## triclinic Mg$_{16}$Ge$_{10}$Si$_6$AsN$_{31}$ (space group P1)
r²SCAN results
ρ: 4.02 g cm⁻³
ΔE vs. competing phases: 53 meV per atom
atomization energy per atom: 4.74 eV atom⁻¹

## hexagonal ditantalum carbide (space group P6$_3$mc)
r²SCAN results
atomic volume: 13.8 Å³/atom
experiment: Ta2C (P-3m1): volume = 13.77 Å³/atom (293 K, diffraction)